Simulation summary

Q: What does PBE give for HfZrMo2N4 (space group P-6m2)?
A: The V/N is 11 Å3/atom.

Task: estimate the PBE result for orthorhombic lithium indate (space group Cmmm).
Answer: static k value 8

Q: What does revPBE give for cubic NaCu3HfSe4 (space group P-43m)?
A: The me* is 0.29 m_e.

Task: estimate the PBEsol result for TaNb4C5 (space group C2/m).
Answer: electronic DOS in a window of about ±0.2 eV centered on the Fermi energy 0.346 states/eV per atom

Task: estimate the r2SCAN result for Ge2STe (space group Cm) (-2% biaxial strain in the (001) plane).
Answer: orientationally averaged effective hole mass (harmonic average) 0.372 m_e, elastic strain energy 3.670 meV atom⁻¹ and half-trace of the in-plane stress tensor (compression negative) -1.125 GPa

Task: estimate the PBE result for orthorhombic Mn2FePt3 (space group Pmmm) (remark: not the ground state).
Answer: calculated E_gap 0.0 eV

Q: What does HSE06@PBE give for clinopyroxene magnesium metagermanate?
A: The calculated E_gap is 4.3 eV.
In experiments on MgGeO3 (Pbca), the optical gap is 5.68 eV (polycrystal, 295 K, diffuse reflectance).

Q: What does PBE+D3(BJ) give for trigonal GeSSe (space group P3m1)?
A: The V/N is 21 Å3/atom.

Task: estimate the SCAN result for an ultrathin sheet of SnGeBi4Se8 (isotropic in-plane strain of -1.2%) (remark: doubtful).
Answer: E_vac − E_VBM 5.8 eV

Task: estimate the MACE-MPA-0+D3(BJ) (machine-learned potential) result for In8P3As5 (space group P2).
Answer: softest optical mode frequency at q = 0 (negative if unstable) 50.92 cm⁻¹

Task: estimate the PBE result for BaTiO3 (space group I4/m) (+2% biaxial strain in the (001) plane, other dimensions held) (remark: doubtful).
Answer: me* 3.37 m_e
As measured, BaTiO3 (P4mm) has an electron mass of 6.5 m_e (n-type).

Task: estimate the PBE result for BaPdO2 (space group Imma) (on the lattice of PbPdO2).
Answer: mean NN distance 2.130 Å

Task: estimate the HSE06 result for orthorhombic ScHO2 (space group Cmc21) (pressurized to 2 GPa).
Answer: calculated minimum direct band gap 6.240 eV

Task: estimate the PBE+U result for hexagonal Gd2RuAl (space group P63cm).
Answer: largest single-site spin moment (m_max) 7.000 μB

Task: estimate the PBE result for orthorhombic Ag5CuSn2 (space group Pmm2).
Answer: V/N 19 Å3/atom

Q: What does MACE-MPA-0+D3(BJ) (machine-learned potential) give for trigonal InGa3TeSe3 (space group P3m1) (pressurized to 1.5 GPa)?
A: The softest optical mode frequency at q = 0 (negative if unstable) is 21.35 cm⁻¹.